Calculated properties

Sb4S3 (Pnma) / HSE06+D3 / calculated band-gap energy 1.9 eV
Ba3In2O6 (No. 139) / r2SCAN meta-GGA / calculated band-gap energy 1.4 eV [measured: band gap = 2.8 eV (tetragonal, powder)]